Computed values

Within DFT-LDA, orthorhombic BrGaS (Pmmn, No. 59) (remark: doubtful) is found to have a reciprocal of the direction-averaged inverse hole effective mass of 0.650 mₑ. monoclinic CdCl4Ni (C2/m, No. 12) (-1.2% uniaxial strain along [010]) was studied in DFT-LDA, where its volume per atom equals 20 Å³ per atom. monoclinic Ge4Ni7PdSi4 (Pm, No. 6) (-0.8% uniaxial strain along [001]) was studied in r2SCAN meta-GGA, where its volume per atom equals 13 Å³ per atom. In the lab, GaSe (P-6m2) shows a bulk modulus of 35.5 GPa (synchrotron X-ray diffraction in a diamond anvil cell). cubic GaSe (Fm-3m, No. 225) was studied in PBE+D3(BJ), where its compression modulus equals 67 GPa. monoclinic Au7Zn (P2/m, No. 10) (+0.75% uniaxial strain along [010]) was studied in MACE-MPA-0 (machine-learned potential), where its elastic strain energy equals 0.091 meV/atom and its uniaxial stress (+ tensile, − compressive) equals 0.215 GPa. monoclinic HfSi4Zr (C2/m, No. 12) was studied in DFT (PBEsol), where its volume per atom equals 16 Å³ per atom. rhombohedral AlGa2O6Sc (R3, No. 146) (R3 order with 88% unlike pairs) was studied in DFT-LDA (remark: doubtful: it includes the strain energy of another functional's geometry), where its ΔHf equals -2.9 eV/atom. Within DFT (PBEsol), monoclinic LiNbO3 (C2/m, No. 12) (+1% biaxial strain in the (001) plane, other dimensions held) is found to have a reciprocal of the direction-averaged inverse hole effective mass of 1.488 mₑ, an elastic strain energy of 1.656 meV/atom and a direction-averaged in-plane stress σip (positive for tension) of 2.682 GPa. CuAu-ordered GaInSb2 was studied in DFT (PBE), where its compression modulus equals 40 GPa. InGaAl3P5 (Imm2) (-2.4% biaxial strain in the (010) plane) was studied in DFT (PBE), where its calculated minimum direct band gap equals 1.164 eV. rhombohedral CdIn2O6Zn2 (R3m, No. 160) (+1.6% biaxial strain in the (11-20) plane) was studied in DFT (PBEsol), where its calculated Eg equals 0.2 eV. When Fe (Im-3m) is measured, the C12 is 141 GPa (α, single crystal), the C44 is 116 GPa (α (ferrite), single crystal) and the ordered moment is 2.2 μB (for Fe, neutron scattering). cubic Fe (Im-3m, No. 229) (started as bcc) was studied in DFT (PBEsol), where its stiffness matrix element C12 equals 178.6 GPa, its stiffness matrix element C44 equals 124.4 GPa and its maximum site-projected spin moment equals 2.196 Bohr magnetons. β-Ge3N4 (+1.5% uniaxial strain along [0001]) was studied in DFT (PBEsol), where its reciprocal of the direction-averaged inverse hole effective mass equals 1.580 mₑ, its elastic strain energy equals 2.906 meV/atom and its uniaxial stress (+ tensile, − compressive) equals 5.285 GPa. orthorhombic AsCr2P (Pmn2_1, No. 31) (+3% uniaxial strain along [010]) was studied in TPSS, where its net magnetization equals 0.5 Bohr magnetons per atom. GeSi2N4 (I-42d) was studied in mBJ, where its calculated Eg equals 4.0 eV. Within DFT (PBEsol), Ru4CSi3 (R3) is found to have a stiffness matrix element C44 of 88.53 GPa, a ν (Hill average) of 0.300, a longitudinal wave velocity of the polycrystalline aggregate of 6.608 km s⁻¹, a vt (polycrystal) of 3.529 km s⁻¹ and a Debye temperature from elastic constants of 507.9 K.